Calculated properties

Neutral antisite antimony on the indium sublattice in SnInAg5Sb (space group Pmm2, orthorhombic) (32-site supercell) was studied in PBEsol, where its mean outward relaxation of the nearest neighbours around the defect equals 0.039 angstrom and its greatest distance moved by any host atom equals 0.098 angstrom.
A neutral As-on-Ga antisite in CuPt-ordered InGaAs2 (space group R3m) (28-atom cell, from the pure elements) was studied in PBE, where its formation energy E_f equals 1.61 eV.
Sn2SiGeO8 (space group Pmmm, orthorhombic) was studied in PBEsol, where its direction-averaged hole mass mh (harmonic mean) equals 1.669 m0, its GH equals 105.2 GPa, its Young's modulus E in the Hill approximation equals 271.6 GPa, its maximum phonon frequency at Γ (simulation cell) equals 859.6 1/cm, its Hill-averaged Poisson ratio equals 0.291 and its polycrystalline P-wave velocity equals 7.622 km/s.
InSbTe3 (space group R3m, rhombohedral) was studied in LDA (remark: doubtful), where its N(E) within ~0.2 eV of EF equals 0.180 states/eV per atom.
Within PBE, Ti2PtNiSi2 (space group Pmn21) is found to have a N(E) within ~0.4 eV of EF of 0.473 states/eV per atom.
Zr3HfS2Se6 (space group Pm, monoclinic) was studied in PBE+D3(BJ), where its cell length a equals 6.411 angstrom, its b-axis lattice constant equals 3.707 angstrom and its unit cell dimension c equals 11.98 angstrom.
Within r2SCAN+rVV10, Se substituting for Sb in MgAgSb (space group I-4m2) (under +1.2% of biaxial strain in the (001) plane, 1 in 8) is found to have a N(E) within ~0.4 eV of EF of 0.143 states/eV per atom.
cubic NiO was studied in PBEsol (remark: not the ground state; doubtful), where its net spin moment equals 0.72 μB per atom.
A neutral magnesium vacancy defect (site 2 of 2) in Mg2GeSiN4 (space group Pc, monoclinic) (32-site supercell) was studied in PBE, where its mean outward relaxation of the nearest neighbours around the defect equals 0.184 angstrom and its greatest distance moved by any host atom equals 0.258 angstrom.
Within SevenNet-0 (machine-learned potential), HfZrNbN3 (space group P3m1) is found to have a GH of 84.47 GPa, a Young's modulus E in the Hill approximation of 231.0 GPa, an elastic tensor component C11 of 400.0 GPa, an elastic tensor component C12 of 229.8 GPa, an elastic tensor component C13 of 249.3 GPa and an elastic tensor component C33 of 354.4 GPa.
Within PBEsol, B3 AlP is found to have a cell length a of 5.467 angstrom, a density of 2.355 g/cm^3, a ⟨dNN⟩ of 2.367 angstrom and a separation of the closest pair of atoms of 2.367 angstrom. Measurements on it find a = 5.467 Å and a density of 2.4 g/cm³ (cubic, 300 K).
The (11-20) surface of GePbCSn (space group P3m1) (6.1 Å film) was studied in PET-OMAD-S (machine-learned potential), where its surface energy per unit area equals 0.02 J m⁻².